| Formula | Space group | System | expt. | Functional | Remark | Result |
|---|---|---|---|---|---|---|
| ordered In0.25Al0.75Sb0.75As0.25 | Pmc21 | - | - | hybrid DFT (HSE06) | - | computed smallest valence-to-conduction band separation at the same k-point 1.06 eV |
| Zn4O(AsO4)2 | P21/c | - | - | the study of doping limits (r2SCAN, against HSE06's band edges) | - | n-type pinning energy below the CBM 0.21 eV |
| Mg3Al2O3N2 | R3m | - | - | HSE06+D3 | - | cell volume per atom 9.7 Å3/atom |
| MnAg5Sb2 | Pmm2 | (101) surface | - | DFT (r2SCAN) | - | surface energy 0.59 J/m^2 |
| NiSe2O7 | P-1 | - | - | r2SCAN+U+rVV10 | - | bulk elastic modulus 45 GPa |
| Ba4Sb2O | Pcca | - | Ba4Sb2O (I4/mmm): volume = 33.55 Å³/atom (diffraction) | DFT (r2SCAN) | - | cell volume per atom 38.8 Å3/atom |
| Na6Si2H5S4F | C2 | - | - | hybrid DFT (HSE06) | - | net spin moment 0.00 μ_B/atom |
| MgZnPN3 | Cc | - | - | a hybrid's calculation of manganese's light (HSE06 ΔSCF on r2SCAN+U's structure, scaled to measurement) | - | Mn²⁺ emission energy 1.74 eV |
| Fe2RhSi6 | Cmmm | spin-restricted | - | DFT (r2SCAN) | - | density 5.45 g/cm3; atomisation energy per atom 4.96 eV per atom; DOS at E_F 0.552 per eV per atom |
| clinopyroxene CaZnGe2O6 | C2/c | - | - | hybrid DFT (HSE06) | - | computed smallest valence-to-conduction band separation at the same k-point 4.65 eV |
| Cu3O2(O2) | P-1 | (01-1) slab | - | r2SCAN+U+rVV10 | may be polar | surface energy 1.11 J/m^2 |
| Al2SiB2 | P63cm | - | - | DFT (r2SCAN) | - | cell volume per atom 12.4 Å3/atom |